Calculated properties

PET-MAD-S 1.6+D3(BJ) (machine-learned potential) predicts that Sb2Te3 (R-3m) ((0001) biaxial strain, ε = -1.5%) has an average volume per atom of 32.3 Å³ per atom. In experiments on unstrained Sb2Te3 (R-3m), the volume is 31.97 Å³/atom (302 K, diffraction).

MACE-MPA-0+D3(BJ) (machine-learned potential) predicts that W2Mo2S7Se (Cm) (+0.5% uniaxial strain along [001]) has an average volume per atom of 18.3 Å³ per atom.

SevenNet-0 (machine-learned potential) predicts that TaMnMoP3 (R3) has an average volume per atom of 13.8 Å³ per atom.

MACE-MPA-0 (machine-learned potential) predicts that BaCaNb2O6 (P4/mmm) has an average volume per atom of 13.7 Å³ per atom.

GFN1-xTB (tight binding) predicts that Ge5Si (P3m1) (-1% biaxial strain in the (0001) plane) has an average volume per atom of 23.6 Å³ per atom.

PET-OMat-S (machine-learned potential) predicts that Pb2BiPS6 (C2/m) has an average volume per atom of 23.6 Å³ per atom.

PET-OMAD-S (machine-learned potential) predicts that In3PAsSb (Imm2) ((001) biaxial strain, ε = +0.75%) has an average volume per atom of 29.4 Å³ per atom.

DFT (PBE) predicts that Hf3N4 (I-43d) has an average volume per atom of 15.6 Å³ per atom.

MACE-MPA-0 (machine-learned potential) predicts that InGaAlN3 (P3m1) (-1.2% [0001] uniaxial strain) has an average volume per atom of 12.5 Å³ per atom.

DFT-LDA predicts that MnPd (Pm-3m) (remark: not the ground state) has an average volume per atom of 13.9 Å³ per atom. In the lab, MnPd (Pm-3m) shows a volume of 15.63 Å³/atom (diffraction).

PET-MAD-S 1.6 (machine-learned potential) gives Ru2Ni (P4/nmm) (-2% biaxial strain in the (100) plane) an average volume per atom of 12.2 Å³ per atom.

PET-OMat-S (machine-learned potential) predicts that MnFe2Co3Ni6 (Pmm2) has an average volume per atom of 11.1 Å³ per atom.

PBE+D3(BJ) predicts that ordered CrSe0.25Te0.75 (P4mm) (remark: not the ground state) has an average volume per atom of 20.2 Å³ per atom.

DFT (PBE) predicts that Li2HgGeO4 (C2221) (-1.5% [010] uniaxial strain) has an average volume per atom of 13.2 Å³ per atom.

DFT (PBEsol) predicts that Si2CGe (Cm) (+1.2% [100] uniaxial strain) has an average volume per atom of 15.1 Å³ per atom.

PET-OMAD-S (machine-learned potential) predicts that K2TaSbO6 (P4/mmm) (external pressure of 4 GPa) has an average volume per atom of 12.4 Å³ per atom.

PET-MAD-S 1.6 (machine-learned potential) gives PtPdNi2Si4 (Pm) ((001) biaxial strain, ε = -1.2%) an average volume per atom of 13.2 Å³ per atom.

DFT (PBE) predicts that Mg3HgS2Se2 (Pmm2) has an average volume per atom of 25.8 Å³ per atom.

PET-OMat-S (machine-learned potential) predicts that HfSiGe2 (P-4m2) has an average volume per atom of 25.0 Å³ per atom.

PET-MAD-S 1.6+D3(BJ) (machine-learned potential) gives AlB5N6 (P-62m) (+3% [1-100] uniaxial strain) an average volume per atom of 9.7 Å³ per atom.

DFT (PBE) gives Sc2YN3 (Immm) an average volume per atom of 12.6 Å³ per atom.

DFT (PBE) predicts that SnSi7C8 (R3m) has an average volume per atom of 11.2 Å³ per atom.

WC gives KCdSb (P4/nmm) ((001) biaxial strain, ε = +2%) an average volume per atom of 32.0 Å³ per atom.

LAK gives InN (P63/mmc) an average volume per atom of 13.4 Å³ per atom. Experimentally, InN (P63mc) has a volume of 15.39 Å³/atom (diffraction).